ScHf2NbO8 (Cmm2) by MACE-MPA-0 (machine-learned potential) (remark: without LO-TO splitting) => top zone-centre optical mode 760 cm-1
K3CoNi2F9 (C2/m) by PBE+U => largest local spin magnetic moment μ_spin 2.800 μ_B
Nb2AlC MAX phase (P63/mmc) by PET-MAD-S 1.6 (machine-learned potential) => wavenumber of the lowest-lying optical phonon at the Brillouin zone centre (negative if imaginary) 86.48 cm-1
Sc2CaHfO6 (R-3), at 3 GPa by r2SCAN+rVV10 => V/N 13 Å³/atom
InAl3O6 (Cm), under biaxial strain of -0.5% in the (001) plane by GGA-PBE => E(ε) − E(0) 0.543 meV per atom, average of the two in-plane principal stresses (tension taken as positive) -1.618 GPa
HfTa3C2As2 (P3m1) by MACE-MPA-0 (machine-learned potential) (remark: without LO-TO splitting) => top zone-centre optical mode 419 cm-1
NbMoN2 (P-3m1), under biaxial strain of -3% in the (0001) plane by GGA-PBEsol => strain along the (0001) plane normal 2.391 %
Sc3YN (Pm-3m) by MACE-MPA-0 (machine-learned potential) => heat of formation -0.5 eV per atom
SiGe3O8 (C2) by GGA-PBEsol => heat of formation -2.0 eV per atom
VO2, 2D sheet, fixed WO2 cell by SevenNet-l3i5 (machine-learned potential) => wavenumber of the lowest-lying optical phonon at the Brillouin zone centre (negative if imaginary) -204.6 cm-1
Th2AsO2I (P4mm) by MACE-MPA-0 (machine-learned potential) => wavenumber of the lowest-lying optical phonon at the Brillouin zone centre (negative if imaginary) 60.77 cm-1
AlGaN2 (Pmc21) by PET-OMat-S (machine-learned potential) => heat of formation -1.0 eV per atom
Mn2SnTiO6 (R3) by SevenNet-l3i5 (machine-learned potential) => V/N 12 Å³/atom
HfS2, 2D sheet by DFT-LDA => conduction band minimum below the vacuum level 5.4 eV
InGaN2 (P-4m2) by PET-MAD-S 1.6 (machine-learned potential) => wavenumber of the lowest-lying optical phonon at the Brillouin zone centre (negative if imaginary) 152.2 cm-1
PbZrCl6 (Pmma) by rVV10 => V/N 28 Å³/atom
wurtzite MgTe (P63mc), at 4 GPa by PBE+D3(BJ) => V/N 30 Å³/atom [experimental value: MgTe (P63mc) at ambient pressure: volume = 32.42 Å³/atom (diffraction)]
VTiSi2 (Cmmm), under uniaxial strain of +1.5% in the [001] direction by GGA-PBEsol => V/N 13 Å³/atom
rocksalt RbF, under biaxial strain of -2% in the (110) plane by GGA-PBE => V/N 23 Å³/atom [experimental value: unstrained RbF (Fm-3m): volume = 22.43 Å³/atom (diffraction)]
Sr2ScS3F (I4mm), at 3 GPa by revPBE (remark: doubtful) => electron effective mass m* 0.37 m_e
Sr2HfTiO6 (I4/m), +2.4% biaxial strain in the (110) plane by DFT-LDA => V/N 13 Å³/atom
SnSi3C4 (P-43m) by GGA-PBE => V/N 12 Å³/atom
HfTiN2 (P4/mmm) by LAK (remark: doubtful: it includes the strain energy of another functional's geometry) => heat of formation -1.8 eV per atom
LiAlSn2O6 (R3), under biaxial strain of -1.2% in the (0001) plane by r²SCAN => calculated E_gap 3.3 eV
Si2CGe (Cm) by GGA-PBE => average DOS within approximately ±0.2 eV of the Fermi level 0.120 states/eV per atom
Ti2CN (Imm2) by vdW-DF-cx (remark: doubtful: it includes the strain energy of another functional's geometry) => heat of formation -0.9 eV per atom
TiSn3S4Te4 (R3m), under biaxial strain of -2.4% in the (0001) plane by PET-OMat-S (machine-learned potential) => E(ε) − E(0) 4.239 meV per atom, average of the two in-plane principal stresses (tension taken as positive) -1.019 GPa
YNi2B2C (I4/mmm), under uniaxial strain of -1% in the [001] direction by GGA-PBE => mean lateral strain ε_lat 0.334 %
NbVS2Se2, sheet by GGA-PBEsol => workfunction 5.2 eV
CrNiBr6, 2D sheet by GGA-PBE => workfunction 6.2 eV
BP (P63/mmc) by DFT-LDA => V/N 15 Å³/atom [experimental value: BP (F-43m): volume = 11.77 Å³/atom (diffraction)]
Y12Co6In (Im-3) by GGA-PBE => V/N 24 Å³/atom